DFT results

* orthorhombic PbV5 (space group Cmmm, orthorhombic): RPA@r2SCAN (remark: doubtful: it includes the strain energy of another functional's geometry) formation energy from the elements 0.11 eV/atom
* CaY2SbN (space group P4/mmm): PET-MAD-S 1.6 (machine-learned potential) isotropic shear modulus μ (Hill approximation) 40.01 GPa, VRH Young's modulus 101.4 GPa, elastic stiffness coefficient c11 152.1 GPa, elastic stiffness coefficient c12 55.57 GPa, elastic stiffness coefficient c13 38.17 GPa, elastic stiffness coefficient c33 102.8 GPa
* TaPd2 (space group C2/m): mBEEF V/N 15.2 A^3/atom; vs measured: TaPd2 (Immm): volume = 15.36 Å³/atom (diffraction)
* monoclinic Au2CdF8 (space group C2/m, monoclinic): DSH computed bandgap 6.32 eV
* tetragonal ZnNiCo2N (space group P4/mmm, tetragonal): WC net spin moment 0.37 μ_B/atom
* orthorhombic PtPdFr2O4 (space group Amm2, orthorhombic): HSE06 V/N 26.0 A^3/atom
* BaMg2O3 (space group Immm): GAM V/N 13.8 A^3/atom
* tetragonal PtTl2Br5Cl (space group I4mm, tetragonal): DD-r2SCANH computed bandgap 2.69 eV
* tetragonal In2Mg6Eu (space group P4/mmm, tetragonal): PET-OMat-S (machine-learned potential) incompressibility 34 GPa
* tetragonal In2AuBaSi (space group I4mm, tetragonal): PET-OMat-S (machine-learned potential) (remark: without LO-TO splitting) highest phonon wavenumber at q = 0 (without LO–TO splitting) 265 cm-1
* cubic CuRhAs (space group F-43m, cubic): GGA-PBEsol density of states within about 0.2 eV of the Fermi energy 0.644 states/eV per atom, Fermi velocity averaged over the Fermi surface 6.028 10⁵ m/s, isotropic shear modulus μ (Hill approximation) 26.79 GPa, VRH Young's modulus 76.21 GPa, elastic stiffness coefficient c11 181.5 GPa, elastic stiffness coefficient c12 154.9 GPa
* Rh2In2Sn (space group P-3m1): HSE06 V/N 19.0 A^3/atom
* rhombohedral LaCsSTe (space group R3m, rhombohedral): GGA-PBEsol (remark: without LO-TO splitting) highest phonon wavenumber at q = 0 (without LO–TO splitting) 198 cm-1
* A15 IrNb3: GGA-PBEsol density of states within about 0.2 eV of the Fermi energy 0.689 states/eV per atom
* SrMgNI (space group P63mc): GGA-PBEsol frequency of the lowest Γ-point optical mode (negative values denote imaginary frequencies) 34.36 cm-1, average high-frequency dielectric constant 6.384, mean long-wavelength refractive index 2.527
* hexagonal AlNaSi (space group P-6m2, hexagonal): GAM formation energy from the elements 0.49 eV/atom
* trigonal Ag2SrS2 (space group P-3m1, trigonal): LDA (remark: doubtful: it includes the strain energy of another functional's geometry) formation energy from the elements -0.99 eV/atom
* tetragonal GaZn2LiO4 (space group I-42m, tetragonal): GGA-PBEsol frequency of the lowest Γ-point optical mode (negative values denote imaginary frequencies) 148.2 cm-1
* orthorhombic PtMo3Nb3Ta (space group Pmmm, orthorhombic): GGA-PBEsol V/N 16.3 A^3/atom
* orthorhombic Ni5Ge (space group Cmmm, orthorhombic): HSE06 (remark: doubtful) formation energy from the elements -0.20 eV/atom
* rhombohedral Hf3Si4C7 (space group R3m, rhombohedral), on the lattice of Ti3Si4C7: HSE12s+SOC computed smallest valence-to-conduction band gap at the same k-point 1.419 eV
* alpha-Ga2O3 (space group R-3c), -3.6% biaxial strain in the (10-10) plane, other dimensions held: GGA-PBEsol (remark: without LO-TO splitting) highest phonon wavenumber at q = 0 (without LO–TO splitting) 758 cm-1; vs measured: Ga2O3 (corundum, R-3c): highest zone-centre phonon = 686.7 cm⁻¹ (film, Raman scattering)
* orthorhombic V2TiSi6 (space group C222, orthorhombic): BEEF-vdW density of states within about 0.2 eV of the Fermi energy 0.346 states/eV per atom
* Na2Li2CaP2 (space group R-3m): PET-MAD-S 1.6 (machine-learned potential) frequency of the lowest Γ-point optical mode (negative values denote imaginary frequencies) 136.5 cm-1